Calculated properties

* WHfN<sub>2</sub> (space group #174), (0001) biaxial strain, ε = -2.25%: r2SCAN density of states within about 0.4 eV of the Fermi energy 0.136 states/eV per atom
* MnCdTe<sub>2</sub> (space group #166): PBE density of states within about 0.4 eV of the Fermi energy 0.385 states/eV per atom, largest on-site spin moment 4.101 μB
* PbGe<sub>11</sub> (space group #156): PBEsol density of states within about 0.4 eV of the Fermi energy 0.132 states/eV per atom
* GdFeO3-type SRO, [001] axis strained uniaxially by -3%: PBEsol density of states within about 0.4 eV of the Fermi energy 0.831 states/eV per atom, energy difference ΔE with respect to the unstrained lattice 5.254 meV/atom, uniaxial stress σ (positive in tension) -4.557 GPa
* W<sub>3</sub>ZrO<sub>8</sub> (space group #1): PBEsol density of states within about 0.4 eV of the Fermi energy 0.408 states/eV per atom
* Pt2HgTe3 (space group P-3m1), -2% biaxial strain in the (0001) plane: r2SCAN density of states within about 0.4 eV of the Fermi energy 0.218 states/eV per atom, energy difference ΔE with respect to the unstrained lattice 7.396 meV/atom, mean in-plane normal stress in the tension-positive convention -2.301 GPa
* Al<sub>2</sub>In<sub>6</sub>N<sub>7</sub>As (space group #8), +3.38% [001]/[010] shear strain: PBE+D4 density of states within about 0.4 eV of the Fermi energy 0.059 states/eV per atom
* SrHfBi2Sb2 (space group Aem2), +1.5% biaxial strain in the (100) plane: PBEsol density of states within about 0.4 eV of the Fermi energy 0.539 states/eV per atom, mean in-plane normal stress in the tension-positive convention 1.548 GPa
* NiNbSi (space group #93): r2SCAN density of states within about 0.4 eV of the Fermi energy 0.760 states/eV per atom
* W<sub>3</sub>NbSe<sub>8</sub> (space group #25): GFN1-xTB (tight binding) density of states within about 0.4 eV of the Fermi energy 0.357 states/eV per atom
* TiNb2N3 (space group P4/mmm): r2SCAN density of states within about 0.4 eV of the Fermi energy 0.465 states/eV per atom
* tungsten disulfide (space group #14), [001] axis strained uniaxially by -3%: r2SCAN density of states within about 0.4 eV of the Fermi energy 0.215 states/eV per atom
* Fe<sub>6</sub>ZrGe<sub>6</sub> (space group #191), (11-20) biaxial strain, ε = -1.2%: PBEsol density of states within about 0.4 eV of the Fermi energy 0.984 states/eV per atom, spin polarization ratio near the Fermi energy -40.70 %, largest on-site spin moment 1.381 μB, energy difference ΔE with respect to the unstrained lattice 4.226 meV/atom, mean in-plane normal stress in the tension-positive convention -4.035 GPa; vs measured: unstrained Fe6ZrGe6 (P6/mmm): ordered moment = 1.96 μB (for Fe, 2 K, powder neutron diffraction)
* Si<sub>6</sub>Ge<sub>3</sub>CSn<sub>2</sub> (space group #8), (001) biaxial strain, ε = -0.75%: r2SCAN density of states within about 0.4 eV of the Fermi energy 0.095 states/eV per atom, energy difference ΔE with respect to the unstrained lattice 1.404 meV/atom, mean in-plane normal stress in the tension-positive convention -1.356 GPa
* TiWS<sub>4</sub> (space group #74), 20 GPa: AM05 (remark: doubtful: the average over energy may be far from the value at the Fermi level itself, and can even change the other way) density of states within about 0.4 eV of the Fermi energy 0.439 states/eV per atom
* ordered NbS<sub>1.5</sub>Se<sub>0.5</sub> (space group #187): PBE+D3(BJ) (remark: doubtful) density of states within about 0.4 eV of the Fermi energy 0.697 states/eV per atom
* AlNb<sub>4</sub>Te<sub>8</sub> (space group #216), ε<sub>biax</sub> = +3% in the (111) plane, all other strains zero: PBEsol density of states within about 0.4 eV of the Fermi energy 0.541 states/eV per atom, energy difference ΔE with respect to the unstrained lattice 18.37 meV/atom, mean in-plane normal stress in the tension-positive convention 3.838 GPa
* ZrHf<sub>5</sub>N<sub>6</sub> (space group #187): r2SCAN density of states within about 0.4 eV of the Fermi energy 0.234 states/eV per atom
* C14 Fe<sub>2</sub>Sc, (0001) biaxial strain, ε = +1%: PBEsol density of states within about 0.4 eV of the Fermi energy 0.943 states/eV per atom, spin polarization ratio near the Fermi energy 5.69 %, largest on-site spin moment 1.567 μB, energy difference ΔE with respect to the unstrained lattice 2.150 meV/atom, mean in-plane normal stress in the tension-positive convention 2.801 GPa
* PdCoSi<sub>4</sub> (space group #166): PBEsol density of states within about 0.4 eV of the Fermi energy 0.227 states/eV per atom
* Ta<sub>3</sub>CB<sub>2</sub> (space group #38), using the Ta<sub>3</sub>CN<sub>2</sub> cell parameters: r2SCAN+rVV10 density of states within about 0.4 eV of the Fermi energy 0.420 states/eV per atom
* Fe<sub>4</sub>MnV (space group #187): rev-vdW-DF2 (remark: doubtful: the average over energy may be far from the value at the Fermi level itself, and can even change the other way) density of states within about 0.4 eV of the Fermi energy 1.421 states/eV per atom, spin polarization ratio near the Fermi energy 0.57 %
* Sn<sub>3</sub>HfSe<sub>8</sub> (space group #65), 1 GPa: PBEsol (remark: doubtful: the average over energy may be far from the value at the Fermi level itself, and can even change the other way) density of states within about 0.4 eV of the Fermi energy 0.357 states/eV per atom
* NbV<sub>2</sub>TiO<sub>8</sub> (space group #47), 20 GPa: PBE density of states within about 0.4 eV of the Fermi energy 0.447 states/eV per atom, spin polarization ratio near the Fermi energy 77.99 %, largest on-site spin moment 1.153 μB